Calculated properties

Within DD-r²SCANH, As4N3O6Rb in P6/mmm is found to have a calculated smallest direct gap of 5.670 eV and a median ħω of optical transitions of 10.13 eV.
HRhS2 in Pmn2_1 was studied in GW (G0W0 from r²SCAN), where its calculated smallest direct gap equals 1.252 eV and its median ħω of optical transitions equals 3.388 eV.
AgRu in P4/mmm was studied in MS2, where its density of states within about 0.2 eV of the Fermi energy equals 0.975 states/eV per atom, its mean Fermi velocity ⟨vF⟩ equals 3.874 10⁵ m/s, its degree of spin polarisation around EF equals 34.45 % and its largest on-site spin moment equals 1.148 μ_B.
Within rVV10, C4H4Br2 in P-1 is found to have a hole conductivity effective mass (directional harmonic mean) of 2.828 m_e.
Within r2SCAN meta-GGA, LaPtGa3 in I4mm is found to have a density of states within about 0.2 eV of the Fermi energy of 0.428 states/eV per atom.
O4Rb4Ru in C2/m was studied in HSEsol, where its calculated electronic band gap equals 1.9 eV.
Ca3Cd2Ge4 in C2/m was studied in SevenNet-0 (machine-learned potential), where its volume per atom equals 24 Å^3/atom.
Within MS-PBEl, AsAuCa in P-6m2 (uniaxial strain ε = +2.4% along [1-100]) is found to have a volume per atom of 23 Å^3/atom.
AlFeMnMo in F-43m was studied in PET-OMat-S (machine-learned potential), where its G_VRH equals 114.7 GPa, its aggregate Young's modulus Y (VRH) equals 294.8 GPa, its C11 equals 384.1 GPa, its C12 equals 152.1 GPa, its C44 equals 113.7 GPa and its Poisson's ratio from the Hill-averaged bulk and shear moduli equals 0.286.
Within DFT (PBEsol), AlC2RuZr4 in P-6m2 (under 12 GPa pressure) is found to have a density of states within about 0.2 eV of the Fermi energy of 0.585 states/eV per atom.
Within AM05, barium metastannate in R-3 is found to have a bulk modulus of 95 GPa. As measured, BaSnO3 (Pm-3m) has a bulk modulus of 145.8 GPa (polycrystal, 95% dense, ultrasonic pulse-echo).
CoTa in Pnma was studied in r²SCAN+rVV10, where its density of states within about 0.2 eV of the Fermi energy equals 0.563 states/eV per atom.